DFT results

Within r2SCAN meta-GGA, the (001) surface of CsNi2As2 in I4/mmm (no spin) is found to have a specific surface energy of 0.34 J/m2.
Within HSE06+D3, Pb2LaO3I in P4/nmm, No. 129 is found to have a calculated band gap of 2.37 eV.
Within PET-MAD (on structures that it relaxed, not DFT), a (001)-oriented surface of ThCr2Si2-type BaRh2As2 is found to have an energy barrier for dissociating gaseous N2 on the surface from a machine learning force field (MLFF), with structures optimised by the same model of 3.75 eV and a dissociation barrier of adsorbed N2 (MLIP, on MLIP-relaxed structures) of 4.13 eV.
NiBe2 in I4/mmm, No. 139 was studied in DFT (PBEsol), where its ρ_calc equals 5.05 g/cm3 and its electronic density of states at the Fermi level N(EF) equals 0.43 per eV per atom.
Within VASP (PBEsol with hybrid band edges), c-GaN with 10^16.5 cm⁻³ of Mg incorporated during growth (960 °C, anion share 1, 10^−1 bar hydrogen) and a subsequent anneal at 800 °C (remark: hydrogen from H2 or its compound with the anion, whichever gives it the lower chemical potential) is found to have an acceptor ionization energy of 0.127 eV.
Ba2CuO2Cl in R-3m, No. 166 was studied in the study of doping limits (r²SCAN, against HSE06's band edges), where its p-type doping limit above the VBM equals -0.01 eV and its upper limit of the Fermi level under n-type doping, measured down from the CBM equals 0.88 eV.
Within r2SCAN meta-GGA, TlPaO3 in Pm-3m, No. 221 is found to have an atomic volume of 16.8 Å3/atom.
The (110) surface of BaAg2Ge2 in I4/mmm was studied in DFT (PBE), where its specific surface energy equals 0.68 J/m2.
YZrSb in P4/nmm was studied in DFT (PBE), where its magnetic moment per atom equals 0.00 μ_B/atom.
Within DFT (PBEsol), GaInAs2 at +1.5% strain is found to have an energy relative to the phase-separated binaries of 20.0 meV/atom.
Within a learned potential, on slabs that it relaxed and DFT didn't, rhombohedral gadolinium oxyfluoride is found to have a Wulff-averaged surface energy from slabs optimized by a machine learning interatomic potential without DFT relaxation of 0.77 J/m2, a fractional contribution of the dominant facet family to the Wulff surface area, using MLFF-relaxed rather than DFT-relaxed slabs of 60 %, an equilibrium morphology flatness from MLFF-optimised slabs without DFT re-optimisation of 1.5, an elongation of the Wulff construction from slabs optimized with a machine learning interatomic potential but not with DFT of 1 and a Wulff particle sphericity Ψ (surface slabs relaxed by a machine-learning force field, not DFT) of 0.82.
When SrBr2 (P4/n) is measured, the volume is 32.08 Å³/atom (diffraction). strontium bromide in P-3m1, No. 164 was studied in r2SCAN meta-GGA, where its atomic volume equals 38.9 Å3/atom.